Computed values

According to SevenNet-0 (machine-learned potential), Ga2Au2Y (P4/nmm, no. 129) has a modulus of rigidity (Hill average) of 6.97 GPa, a Hill-averaged Young's modulus of 20.41 GPa, an elastic stiffness coefficient c11 of 92.51 GPa, an elastic stiffness coefficient c12 of 89.72 GPa, an elastic stiffness coefficient c13 of 90.77 GPa and an elastic stiffness coefficient c33 of 129.2 GPa.
According to HSE12s, Ni2Ir3Mo5 (Cm, no. 8) (P = 10 GPa) has a calculated electronic band gap of 0.00 eV.
According to DFT (PBEsol), Nb3Cr5 (Im-3m) has a density of states within about 0.2 eV of the Fermi energy of 0.652 states/eV per atom.
At the DFT (PBEsol) level, TiCoIrPt (P4222) shows a calculated electronic band gap of 0.00 eV.
According to DFT (PBEsol), VAg3 (I4/mmm) (remark: not the ground state) has a lowest optical phonon frequency at Γ (imaginary shown as negative) of 113.3 cm^-1.
At the AM05 level, CuSrSe2 (Cmcm, no. 63) ((001) biaxial strain, ε = -2.4%) shows a density of states within about 0.2 eV of the Fermi energy of 0.140 states/eV per atom.
At the PET-OMAD-S (machine-learned potential) level, chalcopyrite-type ZnSiP2 shows a volume of 18.7 A^3/atom.
According to DFT (PBEsol), Au2W (P6/mmm, no. 191) has a crystal density of 19.33 g cm⁻³, an average nearest-neighbor distance of 2.673 Å, a lattice parameter along the a axis of 4.619 Å, a unit-cell parameter c of 2.686 Å and a mean distance d_avg of the 14 nearest atoms from the W site of 2.943 Å.
At the r2SCAN-L level, PbCoRuO6 (P-31c, no. 163) shows a calculated electronic band gap of 0.00 eV.
According to DFT (PBEsol), InB6N4P3 (Imm2, no. 44) has a density of states within about 0.4 eV of the Fermi energy of 0.086 states/eV per atom.
According to PET-OMat-S (machine-learned potential), NiMnSrGe2 (F222, no. 22) (F222-ordered) has a K_0 of 43 GPa.
According to RPA@r2SCAN, CsNa2P (Fm-3m) (remark: doubtful: it includes the strain energy of another functional's geometry) has an E_f of -0.32 eV per atom.
At the DFT (PBEsol) level, La4GeSi3 (Pmm2, no. 25) ((001) biaxial strain, ε = -0.75%) shows a density of states within about 0.2 eV of the Fermi energy of 0.881 states/eV per atom, an energy relative to the unstrained structure of 1.238 meV/atom and an average in-plane stress (tensile positive) of -1.098 GPa.
According to r2SCAN+rVV10, Ni2MgCl6 (C2/m, no. 12) has a volume of 20.5 A^3/atom.
According to r2SCAN+SOC, AlPt6Zr (P4/mmm, no. 123) has a volume of 15.5 A^3/atom.
According to TASK, SnAg2MgSe4 (I-4, no. 82) has a calculated electronic band gap of 1.34 eV.
At the hybrid DFT (HSE06) level, BaCO3 (R32, no. 155) shows a volume of 17.0 A^3/atom. Experiment gives BaCO3 (Pnma) a volume of 15.19 Å³/atom (diffraction).
At the DFT (LDA) level, Cd3ZnSSe3 (P3m1) (+0.75% uniaxial strain along [1-100]) shows a calculated E_g^dir of 0.475 eV.
At the hybrid DFT (HSE06) level, InAuGeSe2S2 (C2, no. 5) (-0.8% axial strain in the [100] direction) shows a longest Ge bond length in the first coordination shell of 2.369 Å and an average transverse strain of 0.161 %.
According to DD-RSH-CAM, Lu6TeO12 (R-3) (on the lattice of Bi6TeO12) has a calculated electronic band gap of 5.14 eV.
At the DFT (PBEsol) level, Au3AgNi2Cr2 (Fmmm, no. 69) shows an E_f of 0.19 eV per atom.
According to MACE-MPA-0 (machine-learned potential), Sn2CdSe3 (I4/mmm, no. 139) has an E_f of -0.45 eV per atom.
According to DFT (PBEsol), AlHgSbSe (R3m, no. 160) has a modulus of rigidity (Hill average) of 21.60 GPa, a Hill-averaged Young's modulus of 56.71 GPa, an elastic stiffness coefficient c11 of 81.10 GPa, an elastic stiffness coefficient c12 of 34.18 GPa, an elastic stiffness coefficient c13 of 32.49 GPa and an elastic stiffness coefficient c33 of 95.73 GPa.
According to DFT (PBEsol), Sr2SiGeH12 (R-3m) (-1.2% biaxial strain in the (0001) plane) has an energy relative to the unstrained structure of 1.163 meV/atom and an average in-plane stress (tensile positive) of -1.354 GPa.